First-principles data

Formula; Space group; Case; Theory; Remark; Result; experiment
Ba2MoO5; I4mm; -; r2SCAN; -; "frequency of the strongest IR mode 630 cm-1; IR intensity of the most intense mode 2002 km/mol; combined IR intensity of all vibrational modes 5023 km/mol; frequency of the highest polar LO mode 914 cm-1"; -
Cu2CdSiSe4; No. 121; at 300 K; r2SCAN; -; "third- to second-order force ratio F3/F2 in percent at classical thermal displacements 21; percent 4-phonon contribution to τ⁻¹ of heat-carrying phonons 17; percentage of lattice thermal conductivity from wave-like tunnelling 3"; -
TlMoO2(PO4); No. 70; -; r2SCAN; -; "mean force-constant self-term for Tl 23 N/m; mean force-constant self-term for Mo 763 N/m; mean force-constant self-term for P 965 N/m; mean force-constant self-term for O 321 N/m"; -
GdNbO4; No. 15; -; r2SCAN; -; "slope of ω(P) for the highest-energy phonon 2.6 cm-1/GPa; Grueneisen coefficient of the highest-lying vibrational mode 0.45; γ_min for phonon modes with ω ≥ 50 cm-1 0.06; modulus of volume elasticity 140 GPa"; bulk modulus = 164 GPa (powder, high-pressure X-ray diffraction)
Nd2O2S; No. 164; -; r2SCAN; -; "phonon contribution to the Helmholtz free energy (T = 50 K) 48 meV/atom; phonon contribution to the Helmholtz free energy (T = 100 K) 46 meV/atom; phonon contribution to the Helmholtz free energy (T = 200 K) 33 meV/atom; phonon contribution to the Helmholtz free energy (T = 298 K) 11 meV/atom; phonon contribution to the Helmholtz free energy (T = 600 K) -95 meV/atom; phonon contribution to the Helmholtz free energy (T = 1000 K) -293 meV/atom"; -
CuFe5O8; F-43m; at 600 K; r²SCAN+U; -; "median mean free path of heat-carrying phonons 36 nm; thermal-conductivity-weighted median phonon group velocity 3.3 km/s; median phonon lifetime (heat-carrying modes) 9.9 ps"; -
ordered GeTe0.875Se0.125; No. 160; electrons in the conduction band; r²SCAN+SOC; The undoped crystal's own electrons and holes change the coefficient by 10 μV/K or more up to 10¹⁹ per cm³ at 600 K and up to 10¹⁹ at 900 K, and the second set's often at heavier doping and lower temperature too. Those values, of which some even have their sign reversed, hang on the gap, and on giving electrons and holes the same relaxation time. r2SCAN usually makes a gap too narrow. HSE06 gives these bands a gap of 0.52 eV; "Seebeck coefficient at 900 K and a carrier concentration of 1e+18 cm⁻³ 75 μV K⁻¹; Seebeck coefficient at 900 K and a carrier concentration of 1e+19 cm⁻³ -129 μV K⁻¹; Seebeck coefficient at 900 K and a carrier concentration of 1e+20 cm⁻³ -249 μV K⁻¹; Seebeck coefficient at 900 K and a carrier concentration of 1e+21 cm⁻³ -156 μV K⁻¹"; -
Al2Ge2O7; No. 15; at 600 K; r2SCAN; -; "a-axis lattice thermal conductivity 5.7 W/m-K; lattice thermal conductivity along [010] 5.8 W/m-K; lattice thermal conductivity along [001] 5.6 W/m-K"; -